First-principles data

Formula; Space group; Case; experiment; Method; Remark; Result
AgHg2ScSe4; I-42m; -; -; r²SCAN; -; "crystal density 6.324 g/cm³; mean nearest-neighbour distance 2.614 Å; lattice constant a 6.126 Å; cell parameter along the c axis 12.17 Å; average Sc-site bond length (4 nearest neighbors) 2.580 Å"
GaB3N3As; R3m; -; -; r²SCAN; -; "crystal density 4.962 g/cm³; mean nearest-neighbour distance 1.612 Å; lattice constant a 2.955 Å; cell parameter along the c axis 29.09 Å; average Ga-site bond length (3 nearest neighbors) 1.883 Å"
Lu2RuNi3; R-3m; -; -; r²SCAN; -; "crystal density 11.57 g/cm³; mean nearest-neighbour distance 2.636 Å; lattice constant a 4.958 Å; cell parameter along the c axis 12.68 Å; average Ru-site bond length (6 nearest neighbors) 2.552 Å"
TiPdNiGa; F-43m; -; -; r²SCAN; -; "crystal density 8.533 g/cm³; mean nearest-neighbour distance 2.614 Å; lattice constant a 6.037 Å; average Ga-site bond length (8 nearest neighbors) 2.614 Å"
CaS2; Immm; -; -; HSE06; -; "crystal density 2.451 g/cm³; mean nearest-neighbour distance 2.369 Å; lattice constant a 5.070 Å; unit-cell parameter b 5.095 Å; cell parameter along the c axis 5.465 Å; average Ca-site bond length (8 nearest neighbors) 2.936 Å"
Tl2Te5; I4/m; -; -; r²SCAN; -; "crystal density 6.763 g/cm³; mean nearest-neighbour distance 2.930 Å; lattice constant a 8.243 Å; cell parameter along the c axis 7.566 Å; average Tl-site bond length (4 nearest neighbors) 2.913 Å"
NaCu2PSe3S; Cm; -; -; HSE06; -; "crystal density 4.290 g/cm³; mean nearest-neighbour distance 2.270 Å; lattice constant a 8.680 Å; unit-cell parameter b 8.494 Å; cell parameter along the c axis 6.367 Å; cell angle beta (conventional cell) 132.1 °"
LiAl2S3I; Cm; -; -; r²SCAN; -; "crystal density 2.829 g/cm³; mean nearest-neighbour distance 2.323 Å; lattice constant a 12.68 Å; unit-cell parameter b 3.737 Å; cell parameter along the c axis 7.111 Å; cell angle beta (conventional cell) 98.18 °"
BaAu3Ge; I4mm; -; -; r²SCAN; -; "crystal density 11.34 g/cm³; mean nearest-neighbour distance 2.738 Å; lattice constant a 4.810 Å; cell parameter along the c axis 10.14 Å; average Ge-site bond length (5 nearest neighbors) 2.576 Å"
Pt2CuAl3; P-3m1; -; -; PBEsol; -; "crystal density 10.67 g/cm³; mean nearest-neighbour distance 2.578 Å; lattice constant a 4.276 Å; cell parameter along the c axis 5.255 Å; average Pt-site bond length (8 nearest neighbors) 2.622 Å"
GdNi4Sn; Cmmm; -; -; PBEsol; -; "crystal density 9.515 g/cm³; mean nearest-neighbour distance 2.514 Å; lattice constant a 4.999 Å; unit-cell parameter b 8.776 Å; cell parameter along the c axis 4.063 Å; average Gd-site bond length (18 nearest neighbors) 3.126 Å"
BaCu2Te2; P-3m1; -; -; HSE06; -; "crystal density 6.243 g/cm³; mean nearest-neighbour distance 2.832 Å; lattice constant a 4.532 Å; cell parameter along the c axis 7.769 Å; average Ba-site bond length (12 nearest neighbors) 3.633 Å"
CsEuS2; P63/mmc; -; a = 4.131 Å; PBEsol; -; "crystal density 4.944 g/cm³; mean nearest-neighbour distance 2.963 Å; lattice constant a 4.145 Å; cell parameter along the c axis 15.75 Å; average Eu-site bond length (6 nearest neighbors) 2.801 Å"
Au4Se4Br3Cl; P1; -; -; r²SCAN+D3(BJ); -; "crystal density 7.004 g/cm³; mean nearest-neighbour distance 2.406 Å; lattice constant a 6.063 Å; unit-cell parameter b 7.370 Å; cell parameter along the c axis 7.764 Å; average Cl nearest-neighbor distance 2.324 Å"
PdSiF6; R-3m; -; -; PBEsol; doubtful; "crystal density 2.295 g/cm³; lattice constant a 10.64 Å; average Si-site bond length (12 nearest neighbors) 2.873 Å"
ordered HgS0.5Te0.5; P3m1; -; -; r²SCAN; -; "crystal density 7.603 g/cm³; mean nearest-neighbour distance 2.661 Å; lattice constant a 4.423 Å; cell parameter along the c axis 14.46 Å; average Hg-site bond length (4 nearest neighbors) 2.715 Å"
K4H4TeSSe2; Cm; -; -; r²SCAN; -; "crystal density 2.487 g/cm³; mean nearest-neighbour distance 1.998 Å; lattice constant a 9.002 Å; unit-cell parameter b 10.52 Å; cell parameter along the c axis 7.484 Å; cell angle beta (conventional cell) 115.7 °"
SbRh3; Pm-3m; -1.2% biaxial strain in the (001) plane; -; r²SCAN; -; "crystal density 11.96 g/cm³; mean nearest-neighbour distance 2.743 Å; d_min(Sb–first shell) 2.743 Å; longest Sb–neighbour distance in the first coordination sphere 2.776 Å; strain perpendicular to the (001) plane 1.160 %"
In2AlAs2Bi; Cm; -; -; r²SCAN; -; "crystal density 5.804 g/cm³; mean nearest-neighbour distance 2.583 Å; lattice constant a 14.47 Å; unit-cell parameter b 4.341 Å; cell parameter along the c axis 6.179 Å; cell angle beta (conventional cell) 114.8 °"
Cs2SrMnI4Br2; I4/mmm; -; -; HSE06; -; "crystal density 4.142 g/cm³; mean nearest-neighbour distance 3.107 Å; lattice constant a 8.755 Å; cell parameter along the c axis 11.25 Å; mean nearest-neighbour (NN) distance of bromine for a coordination number of 2 2.813 Å; mean nearest-neighbour (NN) distance of iodine for a coordination number of 2 3.095 Å"
HfRuRhAl; F-43m; -; -; r²SCAN; -; "crystal density 11.27 g/cm³; mean nearest-neighbour distance 2.696 Å; lattice constant a 6.226 Å; average Rh-site bond length (8 nearest neighbors) 2.696 Å"
ordered Mg0.75Cd0.25O; Pmm2; -; -; r²SCAN; -; "crystal density 4.231 g/cm³; mean nearest-neighbour distance 2.030 Å; lattice constant a 3.549 Å; unit-cell parameter b 4.379 Å; cell parameter along the c axis 6.296 Å; average Cd-site bond length (5 nearest neighbors) 2.195 Å"
LaGa6Si; P4/mmm; -; -; r²SCAN; -; "crystal density 6.160 g/cm³; mean nearest-neighbour distance 2.632 Å; lattice constant a 4.674 Å; cell parameter along the c axis 7.222 Å; average Si-site bond length (8 nearest neighbors) 2.661 Å"
Zr4Ta3TiGe4; I-42m; -; -; r²SCAN; -; "crystal density 9.321 g/cm³; mean nearest-neighbour distance 2.755 Å; lattice constant a 5.434 Å; cell parameter along the c axis 15.04 Å; average Ta-site bond length (8 nearest neighbors) 2.733 Å"
Rb2Pt; Fm-3m; -; -; r²SCAN; -; "crystal density 4.989 g/cm³; mean nearest-neighbour distance 3.407 Å; lattice constant a 7.869 Å; average Rb-site bond length (4 nearest neighbors) 3.407 Å"
BaSrNi2Si2; P4mm; -; -; PBEsol; -; "crystal density 4.572 g/cm³; mean nearest-neighbour distance 2.593 Å; lattice constant a 3.979 Å; cell parameter along the c axis 9.142 Å; average Sr-site bond length (9 nearest neighbors) 3.269 Å"
AlSe; Fm-3m; -; -; r²SCAN+D3(BJ); -; "crystal density 4.479 g/cm³; mean nearest-neighbour distance 2.698 Å; lattice constant a 5.396 Å; minimum nearest-neighbour distance for Al 2.698 Å"
Mg2RhAl3; P63/mmc; -; -; r²SCAN; -; "crystal density 3.856 g/cm³; mean nearest-neighbour distance 2.718 Å; lattice constant a 5.248 Å; cell parameter along the c axis 8.393 Å; average Rh-site bond length (6 nearest neighbors) 2.580 Å"
SrTa2S4O2; C2; -; -; r²SCAN; -; "crystal density 5.456 g/cm³; mean nearest-neighbour distance 2.246 Å; lattice constant a 5.744 Å; unit-cell parameter b 10.55 Å; cell parameter along the c axis 6.129 Å; cell angle beta (conventional cell) 91.88 °"
Sn2GePb9; P3m1; -; -; r²SCAN; -; "crystal density 7.712 g/cm³; mean nearest-neighbour distance 2.911 Å; lattice constant a 4.754 Å; cell parameter along the c axis 23.92 Å; average Pb-site bond length (4 nearest neighbors) 2.964 Å"
CaIn2Si2; P-3m1; -; -; r²SCAN; -; "crystal density 4.434 g/cm³; mean nearest-neighbour distance 2.750 Å; lattice constant a 4.395 Å; cell parameter along the c axis 7.296 Å; average Si-site bond length (7 nearest neighbors) 2.887 Å"
HfCl2IBr; Pc; -; -; HSE06+D3; -; "crystal density 4.365 g/cm³; mean nearest-neighbour distance 2.503 Å; lattice constant a 6.543 Å; unit-cell parameter b 8.686 Å; cell parameter along the c axis 6.229 Å; cell angle beta (conventional cell) 101.3 °"